{"compound": "NiPt₅GeSi₂", "space_group": "Amm2", "system": "(010) surface, 17.3 Å film", "method": "r2SCAN", "WF [eV]": 5.1}
{"compound": "Sn₂Zn₂NaK₃", "space_group": "Pm", "system": "neutral K-site vacancy (site 2 of 3), 32-atom cell, from the pure elements", "method": "r2SCAN", "formation energy E_f [eV]": 1.3}
{"compound": "Rh4NiZn", "space_group": "C2/m", "system": "(010) surface, 3.9 Å film", "method": "PBEsol", "spin polarization near the Fermi level [%]": -14.53, "highest spin magnetic moment among all atomic sites [μB]": 0.411}
{"compound": "Ga₈RhSc₂", "space_group": "Cmmm", "system": "neutral Ga-site vacancy (site 2 of 3), 33-atom cell", "method": "r2SCAN+D3(BJ)", "D(E) averaged from about 0.4 eV below to about 0.4 eV above EF [states/eV per atom]": 0.318}
{"compound": "chalcopyrite silver gallium ditelluride", "method": "DD-PBE0", "calculated largest spacing between adjacent energy levels near the Fermi level [eV]": 0.885, "calculated highest occupied to lowest unoccupied eigenvalue gap [eV]": 0.885, "lab value": "band gap = 1.32 eV"}
{"compound": "Ni₅Co", "space_group": "P4/mmm", "method": "PBEsol", "elastic tensor component C13 [GPa]": 181.4, "elastic tensor component C33 [GPa]": 334.2, "elastic tensor component C44 [GPa]": 156.8, "highest spin magnetic moment among all atomic sites [μB]": 1.719, "VRH Poisson's ratio": 0.287, "aggregate compressional wave velocity VP [km/s]": 6.438}
{"compound": "Hg₃Zn₅Se₄Te₄", "space_group": "Cm", "method": "HSE06", "remark": "doubtful: it includes the strain energy of another functional's geometry", "E_mix (ref. Zn₂SeTe and Hg₂SeTe, both P3m1) [meV per atom]": 15.69}
{"compound": "Pb3SSe2", "space_group": "C2/c", "system": "neutral Se-on-Pb antisite (site 2 of 2), 36-atom cell, from the pure elements", "method": "HSE06", "formation energy E_f [eV]": 2.3}
{"compound": "CuAl2Se3I", "space_group": "Cm", "system": "(010) surface, 5.8 Å film", "method": "r2SCAN", "CBM depth below vacuum [eV]": 4.6}
{"compound": "SrCO3", "space_group": "P21/m", "method": "TPSS", "calculated band gap [eV]": 4.9}
{"compound": "CaGe2", "space_group": "P-3m1", "system": "Y substituting for Ca (7-fold site), 1 in 12", "method": "r2SCAN", "substitution energy [eV]": 0.3}
{"compound": "ordered MgZr₀.₅Ti₀.₅", "system": "slab cut parallel to the (110) plane, about 8 Å thick, with Ag for the outermost Mg", "method": "PBEsol", "spin polarization near the Fermi level [%]": -2.43, "highest spin magnetic moment among all atomic sites [μB]": 0.571}
{"compound": "MnBi₂Pd₃O₈", "space_group": "P-1", "system": "Pb substitutional on Bi, 1 in 4", "method": "HSE06", "D(E) averaged from about 0.4 eV below to about 0.4 eV above EF [states/eV per atom]": 0.038, "spin polarization near the Fermi level [%]": 29.56, "total magnetic moment per cell [μB]": 5, "highest spin magnetic moment among all atomic sites [μB]": 2.796}
{"compound": "Ga₄InAs₂Sb₃", "space_group": "I-4m2", "system": "Te substitutional on Sb (next to 4 Ga), 1 in 15", "method": "r2SCAN", "unit-cell edge length a [Å]": 4.271, "c-axis lattice parameter [Å]": 30.40, "avg. dopant–NN distance (4 neighbors) [Å]": 2.740, "atomic volume change ΔΩ/Ω0 [%]": 0.884}
{"compound": "Pt₂RhB", "space_group": "Pmmn", "system": "(100) surface, 6.9 Å film", "method": "SevenNet-l3i5 (machine-learned potential)", "γ_surf [J m-2]": 1.8}
{"compound": "Ba2PdCuAl6", "space_group": "R-3m", "system": "neutral Al-on-Cu antisite, 40-atom cell, from the pure elements", "method": "HSE06", "remark": "doubtful: it includes the strain energy of another functional's geometry", "formation energy E_f [eV]": 0.1}
{"compound": "Ru₂BiLaO₆", "space_group": "Imm2", "system": "neutral Ru-site vacancy, 30-atom cell", "method": "r2SCAN", "D(E) averaged from about 0.4 eV below to about 0.4 eV above EF [states/eV per atom]": 0.314, "spin polarization near the Fermi level [%]": -83.59, "total magnetic moment per cell [μB]": 8, "highest spin magnetic moment among all atomic sites [μB]": 1.088}
{"compound": "Ba2LaTaO6", "space_group": "R-3", "system": "Hf substituting for Ba, 25% Hf", "method": "GW (G0W0@r2SCAN)", "calculated largest spacing between adjacent energy levels near the Fermi level [eV]": 3.244, "calculated highest occupied to lowest unoccupied eigenvalue gap [eV]": 1.264}
{"compound": "TaSiP", "system": "slab cut parallel to the (100) plane, about 8 Å thick (on the ordered crystal's own axes), with W for the outermost Ta", "method": "HSE06", "WF [eV]": 4.8}
{"compound": "LaMgNO", "space_group": "Pca2₁", "system": "(100) surface, 8.5 Å film", "method": "r2SCAN+D3(BJ)-ATM", "IP [eV]": 3.6}
{"compound": "NiCo₂Si₃", "space_group": "P-3m1", "system": "(10-10) surface, 13.5 Å film", "method": "PBEsol", "D(E) averaged from about 0.2 eV below to about 0.2 eV above EF [states/eV per atom]": 0.586}
{"compound": "SrBaGeS₄", "space_group": "P2₁/m", "method": "LDA", "remark": "doubtful: it includes the strain energy of another functional's geometry", "formation energy per atom [eV per atom]": -1.6}
{"compound": "Cr2GaC", "space_group": "R-3m", "system": "(11-20) surface, 8.5 Å film", "method": "PBEsol", "avg. NN distance rNN [Å]": 2.087, "slab thickness d between the centres of the outermost atoms [Å]": 7.085, "shortest interatomic distance d_min [Å]": 1.898}
{"compound": "MoTaSe₄", "space_group": "Cm", "method": "rev-vdW-DF2", "remark": "doubtful: it includes the strain energy of another functional's geometry", "formation energy per atom [eV per atom]": -0.7}